r2SCAN+rVV10 predicts that Co2 Sc1 Sn1 (Fm-3m) has a density of electronic states g(E) within roughly 0.2 eV on either side of the Fermi level of 0.413 states/eV per atom, a mean magnitude of the group velocity on the Fermi surface of 4.343 10⁵ m/s, a spin polarization near E_F of 29.43 % and a maximum atom-resolved spin moment of 0.877 μB. Experimentally, it has an ordered moment of 0.55 μB (for Co, magnetization at 5 K). r²SCAN predicts that TiNb3C2 (P3m1) has a density of electronic states g(E) within roughly 0.2 eV on either side of the Fermi level of 0.643 states/eV per atom, an orientationally averaged unscreened plasma frequency of 3.091 eV, an in-plane Drude plasma frequency of 3.120 eV, a Drude ħω_p (c-axis component) of 3.034 eV, a directionally averaged resistivity–mean free path product of 14.72 10⁻¹⁶ Ω m² and a ρ_0λ within the basal plane of 14.54 10⁻¹⁶ Ω m². PBEsol predicts that Al1 Pt4 Ti1 (Cmmm) (in the TiCu4Al lattice) has a density of electronic states g(E) within roughly 0.2 eV on either side of the Fermi level of 0.587 states/eV per atom. BEEF-vdW predicts that ordered Co4Sn0.5Ge0.5 (C2/m) has a density of electronic states g(E) within roughly 0.2 eV on either side of the Fermi level of 0.966 states/eV per atom, a spin polarization near E_F of -54.58 % and a maximum atom-resolved spin moment of 1.479 μB.